| Compound | Symmetry | System | Theory | Calculated band gap [eV] | experiment |
|---|---|---|---|---|---|
| ordered MgSe0.25Te0.75 | No. 115 | +1.5% biaxial strain in the (100) plane, other dimensions held | HSE06@PBE | 2.84 | - |
| Ba2Zr6BCl17 | No. 87 | at 1 GPa | GLLB-SC | 1.92 | - |
| Mg4PbSiO8 | No. 216 | - | r²SCAN | 2.35 | - |
| ordered In0.25Al0.75N | No. 156 | -1.2% uniaxial strain along [0001] | HSE06@PBE | 2.69 | - |
| GeSb2Te4 | - | sheet, +2% biaxial strain in its plane | GGA-PBEsol | 0.17 | - |
| Sc3Ga2AlN6 | No. 8 | +0.8% biaxial strain in the (100) plane | GGA-PBE | 2.34 | - |
| ordered AlP0.5As0.5 | No. 160 | -0.75% uniaxial strain along [11-20] | HSE06@PBE | 2.03 | - |
| La2GeSiO7 | Cm | on the lattice of In2GeSiO7 | r²SCAN+D3(BJ)-ATM | 4.91 | - |
| MoNbCN | No. 160 | - | LDA (VWN) | 0.00 | - |
| SrFe2ZrO6 | No. 44 | - | GGA-PBEsol | 0.00 | - |
| YInN2 | No. 129 | -1.6% uniaxial strain along [110] | GGA-PBE | 0.75 | - |
| GeSi4C7 | P-6 | - | HSE06@PBE | 0.80 | - |
| MgSn2ZnO4 | P4/nmm | at 1 GPa | HSEsol | 1.95 | - |
| ordered Ga0.5Al1.5O3 | No. 146 | - | HSE | 6.73 | Ga0.5Al1.5O3 (alloy, R-3c): band gap 7.88 eV (film, XPS energy-loss onset) |
| In4Se3 | R-3m | on the lattice of Bi4Se3 | LDA (VWN) | 0.00 | unstrained In4Se3 (Pnnm): band gap 0.65 eV |
| wurtzite HgTe | - | on the lattice of CdTe | GGA-PBE | 0.00 | unstrained HgTe (F-43m): band gap 0 eV (a semimetal, at an unstated temperature) |